Simulation summary

| crystal | symmetry | case | functional | remark | top zone-centre optical mode [cm^-1] | experiment |
|---|---|---|---|---|---|---|
| monoclinic Ba₂MgAgAu₄Zn₄ | C2/m, no. 12 | - | PET-OMat-S (machine-learned potential) | without LO-TO splitting | 207 | - |
| tetragonal MgTaCo₂ | P4/mmm, no. 123 | +0.8% (001) biaxial strain | r²SCAN | without LO-TO splitting | 300 | - |
| 3R-NbSe2 | R3m | - | rVV10 | without LO-TO splitting | 266 | - |
| tetragonal Lu₂PdAg | P4/mmm, no. 123 | - | vdW-DF-cx | without LO-TO splitting | 133 | - |
| rhombohedral ordered Mg₁.₅Zn₀.₅GeO₄ | R3̄m, no. 166 | - | r²SCAN | without LO-TO splitting | 768 | - |
| HgZn7Te8 | P3m1 | - | PET-MAD-S 1.6 (machine-learned potential) | without LO-TO splitting | 201 | - |
| orthorhombic AgZn₂Al | Pmmn, no. 59 | - | PET-OMAD-S (machine-learned potential) | without LO-TO splitting | 262 | - |
| trigonal InGa₂N₂As | P3m1, no. 156 | - | GGA-PBEsol | without LO-TO splitting | 624 | - |
| monoclinic La₂Rh₂Ag | P2/m, no. 10 | -1.2% (001) biaxial strain | PET-MAD-S 1.6 (machine-learned potential) | without LO-TO splitting | 160 | - |
| trigonal Ca₂Zn₂O₂SeTe | P3m1, no. 156 | - | GGA-PBEsol | without LO-TO splitting | 580 | - |
| Pd3Sn2S2 | R-3m | - | PET-OMat-S (machine-learned potential) | without LO-TO splitting | 331 | - |
| orthorhombic RhPt₅ | Cmmm, no. 65 | +3% (010) biaxial strain | r²SCAN | without LO-TO splitting | 185 | - |
| cubic calcium fluoride | - | +1.5% uniaxial strain parallel to [110] | r²SCAN | without LO-TO splitting | 329 | unstrained CaF2 (fluorite, Fm-3m): highest zone-centre phonon = 323 cm⁻¹ (single crystal, 300 K, Raman spectroscopy) |
| tetragonal Gd₃NiAg₂ | P4/mmm, no. 123 | - | r²SCAN | without LO-TO splitting | 127 | - |
| tetragonal Ta₂Se | P4/nmm, no. 129 | - | HSE06+D3(BJ) | without LO-TO splitting | 231 | - |
| tetragonal FeRu₃Al₄ | P4/mmm, no. 123 | in the unit cell of FeNi₃Al₄ | SevenNet-0 (machine-learned potential) | without LO-TO splitting | 382 | - |
| Ba4Ge3O10 | I4/mmm | +1.5% uniaxial strain along [110], other dimensions held | GGA-PBEsol | without LO-TO splitting | 590 | - |
| orthorhombic Na₂PbI₄ | Cmmm, no. 65 | +2.4% biaxial strain in (001), no Poisson relaxation | GGA-PBEsol | without LO-TO splitting | 150 | - |
| NbCo3S4 | P-43m | - | MACE-MPA-0 (machine-learned potential) | not the ground state; without LO-TO splitting | 397 | - |
| monoclinic CuNiO₂ | C2/m, no. 12 | -1% (001) biaxial strain | GGA-PBEsol | without LO-TO splitting | 446 | - |
| rhombohedral GaS (gallium(II) sulfide) | R3̄m, no. 166 | applied [112̄0]–[0001] shear of +1.5% | r2SCAN+D3(BJ) | without LO-TO splitting | 367 | GaS (3R rhombohedral R-3m): highest zone-centre phonon = 362 cm⁻¹ (film, Raman) |
| rhombohedral Sc₂Te₃ (scandium(III) telluride) | R3̄c, no. 167 | - | r²SCAN | without LO-TO splitting | 262 | - |
| hexagonal Cr₂AlB | P6₃/mmc, no. 194 | -0.8% uniaxial strain parallel to [112̄0] | GGA-PBEsol | without LO-TO splitting | 731 | - |
| cubic HgTe (mercury telluride) | F4̄3m, no. 216 | - | GGA-PBEsol | without LO-TO splitting | 109 | HgTe (zinc blende, F-43m): highest zone-centre phonon = 116 cm⁻¹ (film, 1.5 K, resonant Raman scattering) |